Simulation summary

TiTa in Pmm2
functional: PET-MAD-S 1.6 (machine-learned potential)
volume: 17.5 Å3/atom

AuBiTe2 in P3m1
functional: PBE+D3(BJ)
volume: 32.6 Å3/atom

In2GaAlN4 in P3m1
functional: PET-MAD-S 1.6 (machine-learned potential)
volume: 13.2 Å3/atom

HgSnSTe in P4/mmm
functional: PET-OMat-S (machine-learned potential)
volume: 27.7 Å3/atom

Hf2MoCN2 in P3m1, -1% biaxial strain in the (0001) plane
functional: PBE+rVV10L
volume: 11.2 Å3/atom

MoReSe4 in P-6m2, at 2 GPa
functional: PBE+D3(BJ)
volume: 18.7 Å3/atom

alpha-quartz SiO2 in P3221, at 6 GPa
functional: non-SCC DFTB (tight binding)
volume: 10.7 Å3/atom
experiment: SiO2 (P3121) at ambient pressure: volume = 12.56 Å³/atom (diffraction)

ScSi2NbO8 in I-4m2, +1.2% biaxial strain in the (001) plane
functional: DFT-PBE
volume: 10.8 Å3/atom